compound, symmetry, system, method, remark, result, experimental value
GaAlPSb, Pm, "neutral Sb-on-P antisite (site 3 of 3), 24-atom cell", BLYP, -, calculated HOMO-LUMO gap 0.025 eV, -
stannite-type Cu2HgSnSe4, -, "Cr(Cu), site fraction 1/8", r²SCAN, -, ΔE_sub 0.2 eV, -
Cs2AgGaCl6 (110), "Fm-3m, #225", 14.3 Å thick film, vdW-DF3-opt2, doubtful: it includes the strain energy of another functional's geometry, surface energy 0.3 J/m², -
TaCuAl6, "P4/mmm, #123", "neutral Al(Ta), simulation box of 32 atoms", r²SCAN, -, mean radial displacement of the defect's first coordination shell (positive outward) -0.027 angstrom; largest displacement of a host atom 0.092 angstrom, -
RbNiBr3 (rubidium nickel tribromide), "P6_3/mmc, #194", "(10-10) face, 6.3 Å thick film", r²SCAN+rVV10, not the ground state, net magnetization 0.4 Bohr magnetons per atom, -
InAl2N3, Cc, "(010) surface, 4.9 Å film", LDA, doubtful: it includes the strain energy of another functional's geometry, surface energy 2.2 J/m², -
MgPbSe2, R3m, "(11-20) surface, 10.0 Å film", PBEsol, -, surface energy 0.5 J/m², -
YAgCu (110), "I4mm, #107", 5.0 Å thick film, r²SCAN, -, average distance from each atom to its closest neighbor 2.674 angstrom; height difference between the highest and lowest nuclei in the film 2.857 angstrom; smallest interatomic separation 2.614 angstrom, -
YTi2Co3, P4/mmm, "(110) surface, 8.4 Å film", HSE06, -, calculated bandgap 0.0 eV, -
Mo2C (molybdenum hemicarbide), "R-3m, #166", "(11-20) face, 10.4 Å thick film", WC, -, work function 4.1 eV, Mo2C (phase not stated): work function 4.74 eV
ScAuIn5, "P4/mmm, #123", "Al(In) (11-fold site), site fraction 1/20", SG4, doubtful: it includes the strain energy of another functional's geometry, ΔE_sub 0.1 eV, -
alpha-silver gallate, -, "Al(Ag), site fraction 1/7", HSEsol, -, calculated largest energy gap near the Fermi level 1.008 eV; calculated HOMO-LUMO gap 1.008 eV, undoped AgGaO2 (R-3m): optical gap 2.38 eV (optical onset)
La2Ir3Hg, "R-3m, #166", -, PET-MAD-S 1.6 (machine-learned potential), -, G_H 38.84 GPa; polycrystalline Young's modulus (Hill) 106.5 GPa; C11 207.1 GPa; C12 85.39 GPa; C13 113.8 GPa; C33 196.8 GPa, -
Ba3HfTiMnO9, "P3m1, #156", -, AM05, -, calculated bandgap 1.3 eV, -
SrCoAsO6, "P312, #149", "neutral F(i), 27 atoms per supercell, pure elements as reference", HSE06, -, E_f -2.5 eV, -
TiCoAl2 (11-20), "R3m, #160", 4.3 Å thick film, PBEsol, -, work function 4.0 eV, -